Calculated properties

[the Hubbard-I limit (on PBEsol, with multiplets scaled to measurement)] Sm5Ge3C (space group P63/mcm, #193): height of the empty 4f level above the Fermi level = 1.48 eV, valence of the lanthanide in the Hubbard-I limit = 3
[the Hubbard-I limit (on PBEsol, with multiplets scaled to measurement)] Sm3Bi5 (space group I4/mmm): height of the empty 4f level above the Fermi level = 0.80 eV, valence of the lanthanide in the Hubbard-I limit = 3
[the Hubbard-I limit (on PBEsol, with multiplets scaled to measurement)] ordered SmMg1.5Cd0.5 (space group P-3m1, #164): height of the empty 4f level above the Fermi level = 0.65 eV, valence of the lanthanide in the Hubbard-I limit = 3
[the Hubbard-I limit (on PBEsol, with multiplets scaled to measurement)] SmCuP2 (space group I4/mmm, #139): height of the empty 4f level above the Fermi level = 1.80 eV, valence of the lanthanide in the Hubbard-I limit = 3